First-principles data

titanium tungsten aluminum carbide Ti₂W₄Al₂C₅ in No. 160 | r²SCAN | atomic volume: 11.6 Å3/atom
LuTeBr in No. 12 | r2SCAN+D4 | atomic volume: 34.2 Å3/atom
Ti2N2Se in P-3m1 | r²SCAN | atomic volume: 12.8 Å3/atom
GaO(OH) (gallium oxyhydroxide) in No. 36 | r²SCAN | atomic volume: 8.8 Å3/atom; vs experiment: GaO(OH) (Pnma): volume = 8.22 Å³/atom (293 K, diffraction)